Simulation summary

Ti15NbN16 (space group Im-3m) was studied in DFT (r2SCAN), where its modulus of rigidity equals 201 GPa and its Young modulus equals 492 GPa.

zinc gallium oxide spinel was studied in G0W0 from r2SCAN, where its computed QP gap at the G0W0 level equals 5.00 eV.

AgCd8Sb15 (space group C2) was studied in r2SCAN+rVV10, where its magnetic moment per atom equals 0.0 μB per atom.

Within DFT (r2SCAN), the (110) surface of Mn2FeGa3 (space group Cmce) is found to have a surface energy per unit area of 1.4 J m-2.

Within DFT (r2SCAN), a (21-31)-oriented SrNi2Pt3 surface (space group P6/mmm) is found to have a surface energy per unit area of 1.7 J m-2.

CuGaOS (space group P21/c) was studied in hybrid DFT (HSE06), where its mean atomic volume equals 17 Å³/atom.

CaCdO2 (space group Pnma) was studied in hybrid DFT (HSE06), where its computed minimum direct band gap equals 2.12 eV and its computed electronic band gap Eg with SOC included equals 2.02 eV. In the lab, Cd0.5Ca0.5O (alloy, Fm-3m) shows an optical gap of 2.83 eV.

Within DFT-PBEsol, URuGa (space group P-62m) is found to have a heat of formation of -0.3 eV/atom.

Hg(SH)Br (space group P6_3mc) was studied in r2SCAN+rVV10, where its ρ_calc equals 5.95 g/cm3, its energy relative to the most stable decomposition products equals 72 meV/atom and its E_coh per atom equals 2.19 eV/atom.

B3 beryllium monosulfide was studied in DD-RSH-CAM, where its computed smallest vertical gap relative to the band gap Eg, both from DD-RSH-CAM equals 2.77 eV.

Within DFT (r2SCAN), Bi3RuNb12O36 (space group P1) is found to have a ρ_calc of 6.04 g/cm3, an energy relative to the most stable decomposition products of 56 meV/atom and an E_coh per atom of 6.25 eV/atom.

Within DFT (r2SCAN), NbAl (space group Cmmm) is found to have a ρ_calc of 5.97 g/cm3, an energy relative to the most stable decomposition products of 50 meV/atom, an E_coh per atom of 5.36 eV/atom and a density of states at the Fermi level of 0.40 per eV per atom.

Within DFT (r2SCAN), Sc3TiO6 (space group R-3) is found to have a mean atomic volume of 12 Å³/atom.

Within r2SCAN+U, Sr4Ni3O9 (space group P321) (remark: the magnetic order is undecided) is found to have a magnetic moment per atom of 0.0 μB per atom.

Within r2SCAN+rVV10, TbPtIn5 (space group P4/mmm) is found to have a mean atomic volume of 23 Å³/atom.

calcium tantalum gallium silicate (space group P321) was studied in DFT (r2SCAN), where its bulk modulus K equals 113 GPa.

Sc7Ru2Te2 (space group Imm2) was studied in r2SCAN+rVV10, where its mean atomic volume equals 22 Å³/atom.

Within DFT (r2SCAN), hydrogen in an interstitial position in ZnIn2GeN4 (space group I-42m) (remark: may include the filling of a band) is found to have a binding energy (BE) of one additional H atom of -0.71 eV.

Within DFT (r2SCAN), a (0001)-oriented Ba4O3 surface (space group R-3m) (remark: on (0001), with the saddle 0.15 eV below the gas) is found to have a r2SCAN NH3(g) dissociative chemisorption barrier of 0.00 eV.

Within DFT (r2SCAN), Nb2S (space group P4/nmm) is found to have a weighted surface energy of the Wulff shape of 0.303 J m-2, a percentage of total facet area from the dominant form in the equilibrium morphology of 84 %, a flatness of the equilibrium crystal habit of 11.80, an equilibrium crystal shape (ECS) elongation of 1 and a sphericity of the Wulff shape of 0.41.

Within hybrid DFT (HSE06), Zn24Ga23AsO24N24 (space group Cm) is found to have a computed electronic band gap Eg with SOC included of 2.03 eV.

Mg2TeSe (space group I-42d) was studied in evGW0 from r2SCAN, where its lowest direct quasiparticle bandgap at the evGW₀ level equals 4.27 eV.

Within DFT (r2SCAN), Mg3ScO4 (space group Pm-3m) is found to have a mean atomic volume of 10 Å³/atom.

Within DFT (r2SCAN), Zr7AlC8 (space group Fm-3m) (no spin) is found to have a mean atomic volume of 13 Å³/atom.